Simulation summary

Within DFT (PBEsol), SrEu4Mg in P4/mmm, #123 is found to have a frequency of the lowest Γ-point optical mode (negative values denote imaginary frequencies) of 39.31 cm-1. Within r2SCAN meta-GGA, Zr12AlGaO2 in R-3 (+1% biaxial strain in the (0001) plane) is found to have a calculated Eg of 0.00 eV. Within PET-OMat-S (machine-learned potential), La2FeGe4 in Amm2, #38 is found to have a G_VRH of 41.14 GPa, a VRH Young's modulus of 103.0 GPa, a Voigt-Reuss-Hill Poisson ratio ν_VRH of 0.252, a longitudinal acoustic velocity (polycrystalline average) of 4.295 km/s, a polycrystalline transverse sound velocity of 2.474 km/s and a Debye temperature from elastic constants of 291.8 K. LiRhSi2 in P21/m was studied in PET-OMat-S (machine-learned potential) (remark: doubtful), where its G_VRH equals 26.95 GPa, its VRH Young's modulus equals 73.46 GPa, its Voigt-Reuss-Hill Poisson ratio ν_VRH equals 0.363, its longitudinal acoustic velocity (polycrystalline average) equals 5.100 km/s, its polycrystalline transverse sound velocity equals 2.367 km/s and its Debye temperature from elastic constants equals 326.8 K. C8H9NOTe in P-1, #2 (at a pressure of 1.5 GPa) was studied in B1WC, where its calculated Eg equals 3.39 eV. Within HSE06+D3(BJ), C10H8Br2Cl2Sb2Pt in P-1, #2 (remark: doubtful: it includes the strain energy of another functional's geometry) is found to have a formation energy of 0.07 eV per atom. YNi2O6 in P-31m, #162 was studied in DFT-LDA, where its magnetization M equals 0.00 μ_B/atom. Within PET-OMat-S (machine-learned potential), Sr2Mn2CP2 in C2/m, #12 is found to have a G_VRH of 38.49 GPa, a VRH Young's modulus of 97.60 GPa, a Voigt-Reuss-Hill Poisson ratio ν_VRH of 0.268, a longitudinal acoustic velocity (polycrystalline average) of 5.056 km/s, a polycrystalline transverse sound velocity of 2.847 km/s and a Debye temperature from elastic constants of 360.2 K. In2Ga2BAs5 in Cm, #8 (+2% axial strain in the [100] direction) was studied in OFR2 (remark: doubtful: the gap is so narrow that the bands may be crossed or inverted), where its calculated Eg^dir equals 0.072 eV. SnTa2Se4 in C2/m, #12 was studied in PET-OMat-S (machine-learned potential), where its G_VRH equals 29.98 GPa, its VRH Young's modulus equals 76.19 GPa, its Voigt-Reuss-Hill Poisson ratio ν_VRH equals 0.271, its longitudinal acoustic velocity (polycrystalline average) equals 3.437 km/s, its polycrystalline transverse sound velocity equals 1.927 km/s and its Debye temperature from elastic constants equals 223.2 K. Nb3S2Te4 in P3m1 was studied in r2SCAN+rVV10, where its average volume per atom equals 25.1 Å³ per atom. Within r2SCAN meta-GGA, V3FeAl2C2 in P3m1, #156 is found to have a cell parameter a of 2.890 Å, a lattice parameter c of 12.80 Å, a ρ_calc of 5.139 g cm⁻³, an average nearest-neighbor distance of 2.160 Å, a shortest C nearest-neighbour distance of 1.967 Å and a maximum distance from C to its first-shell neighbors of 2.013 Å. Experimentally, C10H14O4Pt (P-1) at ambient pressure has a volume of 9.54 Å³/atom (200 K, diffraction). Within rVV10, C10H14O4Pt in P-1, #2 (at a pressure of 1.5 GPa) is found to have an average volume per atom of 8.5 Å³ per atom. Within DFT (PBEsol), Ca2Ti2O5 in P4/mmm, #123 (lattice parameters set to Sr2Ti2O5 values) is found to have a bulk modulus B0 of 111 GPa. Within r2SCAN meta-GGA, Hf2Zr2RuRh3 in Pm, #6 (Amm2 site ordering, fraction of unlike pairs = 40%) is found to have a cell parameter a of 3.257 Å, a unit-cell edge length b of 4.436 Å, a lattice parameter c of 9.916 Å, a ρ_calc of 11.15 g cm⁻³ and an average nearest-neighbor distance of 2.702 Å. Li4CuCl5 in R3m, #160 was studied in AM05, where its hole eff. mass (directional harmonic avg.) equals 1.802 m_0. Within DFT (PBEsol), SrAg2F8 in I422 is found to have an average volume per atom of 15.9 Å³ per atom. Within r2SCAN meta-GGA, Sc2Ir3In2 in R3m, #160 is found to have a formation energy of -0.71 eV per atom. Within WC, Ag2CuSn9 in C2/m, #12 (lattice parameters set to Ag2CuIn9 values) is found to have an electronic density of states near the Fermi level (within about 0.4 eV) of 0.417 states/eV per atom. Y2GeC in P6_3/mmc, #194 was studied in r2SCAN meta-GGA, where its elastic tensor component C33 equals 189.6 GPa, its elastic tensor component C44 equals 58.56 GPa, its Voigt-Reuss-Hill Poisson ratio ν_VRH equals 0.226, its longitudinal acoustic velocity (polycrystalline average) equals 5.674 km/s, its polycrystalline transverse sound velocity equals 3.376 km/s and its Debye temperature from elastic constants equals 403.9 K. IrNi5 in P-62m (at 8 GPa) was studied in AM05, where its magnetization M equals 0.62 μ_B/atom. ZrNbCu2Sn4 in Cmm2 (Cmm2 order) was studied in HSE06 hybrid DFT, where its calculated Eg equals 0.00 eV. EuZnSbF in P4/nmm, #129 was studied in PBEsol+SOC, where its calculated Eg equals 0.00 eV. Zr5Zn2Al in I4/mmm, #139 was studied in DFT (PBEsol), where its elastic tensor component C33 equals 130.3 GPa, its elastic tensor component C44 equals 74.93 GPa, its Voigt-Reuss-Hill Poisson ratio ν_VRH equals 0.326, its longitudinal acoustic velocity (polycrystalline average) equals 4.973 km/s, its polycrystalline transverse sound velocity equals 2.529 km/s and its Debye temperature from elastic constants equals 315.8 K.